Calculations on a neutral Os-site vacancy (V(Os)) in A15 Mo₃Os (32-atom cell) with r2SCAN meta-GGA yield a mean outward shift of the defect site's first shell of neighbours of -0.050 Å and a largest shift of a host atom of 0.050 Å. With r2SCAN+D4, we obtain for In₅P₃Sb₂ (112̄0) in R3m, #160 (8.7 Å film) a surface energy of 0.56 J/m². Experiment gives Cu2O (Pn-3m) a volume of 12.96 Å³/atom (diffraction). Calculations on cuprous oxide (Cu₂O) in Pn3̄m, #224 with DFT (PBE) yield a volume of 13.3 Å³ per atom. With PET-OMat-S (machine-learned potential), we obtain for W₂Cr₂P₃N in P3m1, #156 a shear modulus (Hill average) of 105.9 GPa, a Young's modulus (Hill average) of 265.8 GPa, an elastic constant C11 of 275.3 GPa, an elastic constant C12 of 85.15 GPa, an elastic constant C13 of 143.2 GPa and an elastic constant C33 of 382.5 GPa. Calculations on Y2AsPO8 in I-4m2 with rSCAN (remark: doubtful: it includes the strain energy of another functional's geometry) yield a formation energy of -2.94 eV per atom. Calculations on M'-lutetium tantalate in P2/c, #13 with DFT (PBEsol) yield a hole mass (harmonic mean over directions) of 1.902 m_e. With r2SCAN+D3(BJ), we obtain for Li16SBr11Cl4 in P1 a largest spin moment on one atom of 0.429 μB. Calculations on W2SSe3 in Pmn21 with rev-vdW-DF2 yield a computed widest gap near the Fermi level of 0.943 eV and a computed gap between filled and empty levels of 0.943 eV. With PBE+D2, we obtain for a sheet of VCrO2Cl2 a computed band gap of 0.00 eV. With HSE06@PBE, we obtain for ZrHfO₄ (010) in Pmmn, #59 (7.1 Å film) an electron affinity of 1.61 eV. In experiments on MoGe2 (Pnma), a = 6.343, b = 3.451, c = 8.582 Å (diffraction, on the paper's own axes). In experiments on MoGe2 (β, MoSi2 type, I4/mmm), the density is 8.91 g/cm³ (calculated from X-ray cell). With DFT (PBEsol), we obtain for molybdenum digermanide (MoGe₂) in Pnma, #62 a lattice constant a of 6.323 Å, a lattice constant b of 3.434 Å, a lattice constant c of 8.550 Å, a density of 8.630 g/cm³, a mean distance to the nearest neighbour of 2.577 Å and a shortest distance between two atoms of 2.533 Å. Calculations on rock salt rubidium fluoride (001) in Fm3̄m, #225 (16.8 Å film) with HSE06@PBE yield an ionization energy of 7.45 eV.